compound  space group  case  functional  remark  atomic volume [Å³/atom]  expt.
Sn$_{2}$CSi$_{5}$  Cmm2  -  PBE  -  20.8  -
ScGe2SbTe5  P3m1  -  LDA  -  27.7  -
Cd$_{4}$S$_{3}$Se  Pm  -  PBEsol  -  25.6  -
TiNbO4  Pca21  -1.2% biaxial strain in the (100) plane  PBE  -  11.6  -
BiAlO$_{3}$  C2/m  -  SevenNet-0 (machine-learned potential)  -  13.0  -
Mg₄SSeTe₂  #111  +0.5% biaxial strain in the (001) plane  MACE-MPA-0 (machine-learned potential)  -  29.7  -
BaSrTi$_{2}$O$_{6}$  P4mm  +1.6% biaxial strain in the (001) plane  PBE  -  13.0  -
Ca$_{2}$TiSiO$_{6}$  P4/mmm  P4/mmm order with 67% unlike pairs  rigid-ion Morse (force field)  -  10.5  Ca2TiSiO6 (Fm-3m): volume 10.17 Å³/atom (diffraction)
CaSnF$_{6}$  R$\bar{3}$  -  MACE-MPA-0 (machine-learned potential)  doubtful  19.6  -
Mo$_{2}$CoNiSi$_{2}$  R$\bar{3}$m  +1.5% uniaxial strain along [11-20]  PET-OMat-S (machine-learned potential)  -  14.7  -
Rb6CoGe2O8  P-1  -  PBE+U  -  21.2  -
body-centered cubic Ru  -  -  PBEsol  -  13.7  Ru (P63/mmc): volume 13.55 Å³/atom (diffraction)